First-principles data

Q: What does PBEsol give for ScHfZnCd (space group P4mm)?
A: The ΔEf is -0.22 eV per atom.

Q: What does HSE06+D3(BJ) give for orthorhombic copper germanate (remark: not the ground state)?
A: The V/N is 11.8 Å³ per atom.
Experimentally, CuGeO3 (Pmma) has a volume of 11.98 Å³/atom (diffraction).

Task: estimate the r2SCAN+SOC result for RuCuAl2 (space group Fm-3m).
Answer: electronic density of states near the Fermi level (within about 0.2 eV) 0.376 states/eV per atom

Q: What does mTASK give for Mg5ZnO6 (space group P4/mmm) (+3% (001) biaxial strain, out-of-plane dimension fixed)?
A: The calculated band gap is 4.46 eV.

Task: estimate the r2SCAN result for MgBeHg2S4 (space group I-42m).
Answer: CBM effective mass 0.18 mₑ

Q: What does r2SCAN give for YNbN2 (space group P63/mmc) (+1.5% biaxial strain in the (0001) plane)?
A: The min. optical phonon freq. at Γ (imag. as negative) is 112.8 cm-1.

Q: What does PBEsol+DMFT give for GdFe2 (space group F-43m) (remark: 4f levels left out)?
A: The calculated band gap is 0.00 eV.

Task: estimate the PBEsol result for alpha-lithium oxide (+3% strain applied along the [111] axis).
Answer: min. optical phonon freq. at Γ (imag. as negative) 398.2 cm-1, in-plane (⊥ c) lattice thermal conductivity at 300 K 17.97 W/m-K, lattice contribution to the c-axis thermal conductivity at 300 K 15.28 W/m-K and average lattice thermal conductivity of the isotopically pure crystal at 300 K 17.51 W/m-K

Task: estimate the LDA result for Nb6CN5 (space group R32).
Answer: V/N 10.6 Å³ per atom

Q: What does LDA give for SnPtS4 (space group Imma)?
A: The calculated minimum vertical band gap is 0.838 eV.

Q: What does PET-MAD-S 1.6 (machine-learned potential) give for LaWN3 (space group P21/m)?
A: The V/N is 16.7 Å³ per atom.

Q: What does mBJ give for LiCu2VSeS3 (space group Cm)?
A: The hole conductivity effective mass (directional harmonic mean) is 0.996 mₑ.

Q: What does PBEsol give for ZnAl3 (space group P-6m2)?
A: The C13 is 52.81 GPa, the C33 is 126.8 GPa, the C44 is 10.25 GPa, the directionally averaged bare plasma frequency is 10.73 eV, the ħω_p,ab is 10.73 eV and the Drude plasma energy ħω_p along the c axis is 10.74 eV.

Task: estimate the r2SCAN result for Au2SbAsS4 (space group P1) (-3% (010) biaxial strain, out-of-plane dimension fixed).
Answer: mean nearest-neighbor separation 2.296 Å, minimum distance from S to its nearest neighbors 2.267 Å and maximum distance from S to its first-shell neighbors 2.748 Å

Task: estimate the HSE06+D3(BJ) result for AsSeI (space group P3m1).
Answer: calculated band gap 1.67 eV

Q: What does r2SCAN give for Be2Zn2TeS3 (space group Pm) (remark: doubtful)?
A: The hole conductivity effective mass (directional harmonic mean) is 0.437 mₑ.

Task: estimate the HSE06 result for Ta2V3Mn (space group R-3m).
Answer: min. optical phonon freq. at Γ (imag. as negative) 162.2 cm-1

Q: What does PET-OMat-S (machine-learned potential) give for CaF2-type iron disilicide (+3.6% (001) biaxial strain)?
A: The E(ε) − E(0) is 19.22 meV atom⁻¹ and the average in-plane stress (tensile positive) is 6.740 GPa.

Q: What does vdW-DF-C09 give for Rb2LiInBr2Cl4 (space group P-1) (remark: doubtful)?
A: The hole conductivity effective mass (directional harmonic mean) is 1.351 mₑ.

Task: estimate the PBEsol result for Pb2SnSiAs4 (space group I-4) (with the lattice vectors of Cd2SnSiAs4).
Answer: min. optical phonon freq. at Γ (imag. as negative) -61.25 cm-1

Task: estimate the TPSS result for BaNiRhGe2 (space group I-4m2).
Answer: ΔEf -0.56 eV per atom

Task: estimate the BLYP result for Zr2WGe2Si4 (space group C222).
Answer: electronic density of states near the Fermi level (within about 0.2 eV) 0.260 states/eV per atom

Q: What does revTPSS give for Pt4AgTi5 (space group Pmmm)?
A: The electronic density of states near the Fermi level (within about 0.4 eV) is 1.032 states/eV per atom.

Q: What does GAM give for Cd2HgBe2S5 (space group R3m)?
A: The V/N is 22.0 Å³ per atom.

Task: estimate the vdW-DF2 result for CdHOBr (space group P6_3mc) (+4.5% (0001) biaxial strain, out-of-plane dimension fixed).
Answer: calculated band gap 1.17 eV

Q: What does PBEsol give for infinite-layer CaCuO2 (-0.75% strain applied along the [110] axis)?
A: The electronic density of states near the Fermi level (within about 0.2 eV) is 0.174 states/eV per atom, the Fermi-surface average of vF is 6.746 10⁵ m/s, the E(ε) − E(0) is 0.636 meV atom⁻¹ and the uniaxial stress (tension positive) is -2.386 GPa.

Q: What does PBEsol give for Ta2VMo3 (space group P4/mmm)?
A: The C33 is 411.7 GPa, the C44 is 52.78 GPa, the directionally averaged bare plasma frequency is 7.748 eV, the ħω_p,ab is 7.958 eV, the Drude plasma energy ħω_p along the c axis is 7.309 eV and the direction-averaged ρλ is 6.734 10⁻¹⁶ Ω m².

Task: estimate the HSE06 result for TaAgCu2 (space group P4/mmm).
Answer: electronic density of states near the Fermi level (within about 0.2 eV) 0.575 states/eV per atom and Fermi-surface average of vF 5.108 10⁵ m/s

Task: estimate the SevenNet-0 (machine-learned potential) result for TaNbMo (space group I4/mmm).
Answer: bulk modulus B0 215 GPa
Measurements on TaNbMo (bcc, Im-3m) find a bulk modulus of 174 GPa (polycrystal, as laser-clad deposit, some gas porosity).

Q: What does r2SCAN+rVV10 give for SrNiMnZn (space group R3m)?
A: The V/N is 21.2 Å³ per atom.

Q: What does PBEsol give for Cu2MgO4 (space group I41/amd)?
A: The ΔEf is -1.10 eV per atom.

Task: estimate the r2SCAN+D4 result for Cd2AlBiO6 (space group R3) (with the lattice vectors of Mg2AlBiO6).
Answer: calculated band gap 1.61 eV